Computed values

* LuOCl in P4/nmm: r²SCAN+rVV10 ρ_calc 7.93 g cm⁻³, cohesive energy per atom 6.32 eV per atom
* rhombohedral Zr₄N₃ in R3̄m: r²SCAN ρ_calc 6.96 g cm⁻³, cohesive energy per atom 7.00 eV per atom, total DOS at the Fermi energy 0.60 per eV per atom
* hexagonal KTaTe₃ in P6₃/mmc: r²SCAN+rVV10 heat of formation -0.64 eV per atom
* rhombohedral Rb₃Mo₂Br₉ in R3m: r²SCAN+U+rVV10 volume 31.9 Å³/atom [experiment: Rb3Mo2Br9 (P63/mmc): volume 31.38 Å³/atom (diffraction)]